compound, symmetry, system, lab value, functional, calculated band-gap energy [eV]
AlInSb2, P3m1, -1.5% biaxial strain in the (0001) plane, -, r2SCAN0, 1.98
Cd4ZnS2Se3, R3m, -1% biaxial strain in the (0001) plane, -, r2SCAN+rVV10, 1.01
GaIn2La3, P-3m1, +1.5% uniaxial strain along [11-20], -, r2SCAN meta-GGA, 0.00
AlGaInN3, P3m1, -2% biaxial strain in the (11-20) plane, -, B1WC, 1.98
InAl2B2As5, Cm, -, -, DFT (PBEsol), 0.22
AgCa2GaTe4, I-42m, -, -, DFT (PBEsol), 1.20
Zn2MgO3, I-4m2, -, "Zn2MgO3 (alloy, P63mc): band gap 3.99 eV (film, optical transmission)", M06-SX, 3.46
NaH3N3C3O3Cl, R3m, -0.75% biaxial strain in the (0001) plane, -, GW (G0W0 from HSE06), 8.95